Simulation summary

r2SCAN-L predicts that Cu1 O1 S1 Sc1 in No. 129 has a harmonic mean of the directional hole effective masses of 0.873 m0. GGA-PBEsol predicts that Co4Al3Ge in Pmmm has a N(E) within ~0.4 eV of EF of 0.531 states/eV per atom, a spin polarization around the Fermi energy of 24.86 % and a maximum local spin moment of 0.446 μ_B. GGA-PBEsol predicts that a (010)-oriented surface of Au1 K1 Se1 in No. 63 (12.2 Å thick film) has an EA of 2.5 eV. HSE predicts that a neutral Pb vacancy (site 3 of 3) in Pb5Sn2S7 in P-1 (28-atom cell, from the pure elements) (remark: doubtful: it includes the strain energy of another functional's geometry) has a defect formation energy of 1.4 eV. HSE gives K2 Na2 O4 Pb1 in No. 12 a computed band-gap energy of 2.3 eV. HSE predicts that wurtzite indium(III) nitride has a computed band-gap energy of 0.7 eV. When InN (P63mc) is measured, the band gap is 0.7 eV (photoluminescence). LAK gives F6 Sn1 Sr1 in No. 149 a computed band-gap energy of 6.5 eV. optB88-vdW predicts that C3 In2 N3 Zr8 in No. 164 has a N(E) within ~0.4 eV of EF of 0.277 states/eV per atom. r²SCAN gives a Sb dopant on a Si site in C1 Cr2 Si2 Y2 in No. 12 (1 of 8 replaced) an energy of substitution of 0.7 eV. HISS predicts that Mg1 Se4 Te2 Zn5 in No. 157 has an average electron effective mass of 0.16 m0. HSE predicts that the neutral Cu vacancy (7-fold site) in Cu7 Sc3 Zn2 in No. 12 (relative to the pure elements, supercell of 36 atoms) (remark: doubtful: it includes the strain energy of another functional's geometry) has a defect formation energy of 1.2 eV. SG4 predicts that a (001)-oriented surface of P5 Sb1 in No. 11 (5.4 Å thick film) has an EA of 4.4 eV.